With DFT (LDA), we obtain for ThCr2Si2-type LaCo2P2 (I4/mmm) (at 2 GPa) a total magnetic moment per atom of 0.17 Bohr magnetons per atom. Measurements on LaCo2P2 (tetragonal, I4/mmm) at ambient pressure find a saturation moment per atom of 0.156 μB (magnetic measurement).

With DFT-PBEsol, we obtain for Co4FeMn (P6/mmm) (ε_[0001] = -1.2%, uniaxial) (remark: doubtful) a total magnetic moment per atom of 0.64 Bohr magnetons per atom.

Calculations on Ni2Pd (Fmmm) with DFT (r2SCAN) yield a total magnetic moment per atom of 0.61 Bohr magnetons per atom.

With mBEEF, we obtain for FeO3Ti (Amm2) a total magnetic moment per atom of 0.80 Bohr magnetons per atom.

With HSE03, we obtain for CoFe3Nb2 (R-3m) a total magnetic moment per atom of 1.79 Bohr magnetons per atom.

Calculations on Co5Ni (P4/mmm) (on the lattice of Rh5Ni) with AM05 yield a total magnetic moment per atom of 1.58 Bohr magnetons per atom.

Calculations on Mn2CoSn (F-43m) with PBEsol+SOC yield a total magnetic moment per atom of 1.94 Bohr magnetons per atom. When it is measured, the saturation moment per atom is 0.745 μB (polycrystal, 5 K, SQUID).

Calculations on Ca2Co2Mg (Immm) with hybrid DFT (HSE06) yield a total magnetic moment per atom of 0.64 Bohr magnetons per atom.